DFT results

PET-OMAD-S (machine-learned potential) run on cubic KNbO3 [Pm-3m], uniaxial strain ∥ [001]: +3% finished: V/N = 13.0 A^3/atom [expt.: unstrained KNbO3 (P4mm): volume 12.98 Å³/atom (diffraction)]
HSE06+D3(BJ) run on 2H-NbSe2 [P63/mmc], +1% uniaxial strain along [11-20] finished: V/N = 20.7 A^3/atom [expt.: unstrained NbSe2 (P63/mmc): volume 21.44 Å³/atom (diffraction)]
DFT-LDA run on tetragonal LaRuCrSi2 [I-4m2] finished: V/N = 16.9 A^3/atom
GGA-PBEsol run on Ag4CuBr5 [R3m] finished: V/N = 27.2 A^3/atom
PET-MAD-S 1.6 (machine-learned potential) run on monoclinic Sr2YBiO2Te3 [Cm], (001) in-plane biaxial strain of -1.2% finished: V/N = 27.5 A^3/atom
GGA-PBEsol run on rhombohedral NaRhF6 [R-3] finished: V/N = 15.3 A^3/atom
r2SCAN+rVV10 run on W5TiNi2 [P-4m2] finished: V/N = 14.5 A^3/atom
GGA-PBEsol run on monoclinic Si7C [Pm], (100) in-plane biaxial strain of +3% finished: V/N = 18.1 A^3/atom
r²SCAN run on tetragonal Ti2FeRuCo2Al2 [P-4m2] finished: V/N = 12.5 A^3/atom
GGA-PBEsol run on Sc2Y2GaSb5 [R-3m] finished: V/N = 26.1 A^3/atom
PET-OMat-S (machine-learned potential) run on tetragonal Pt5Sn2 [P4/mmm], uniaxial strain ∥ [110]: +2% finished: V/N = 18.2 A^3/atom
vdW-DF2 run on InB2N3 [P63/m], at 1 GPa finished: V/N = 12.0 A^3/atom
PBEsol+SOC run on cubic Ti [Im-3m] finished: V/N = 16.5 A^3/atom [expt.: volume 17.68 Å³/atom (298 K, diffraction)]
PET-OMAD-S (machine-learned potential) run on rhombohedral Ti2CuAl2 [R3m] finished: V/N = 15.4 A^3/atom
rev-vdW-DF2 run on cubic YPb3 [Pm-3m] finished: V/N = 30.1 A^3/atom [expt.: volume 27.89 Å³/atom (diffraction)]
rev-vdW-DF2 run on hexagonal HfSSe [P63mc] finished: V/N = 23.7 A^3/atom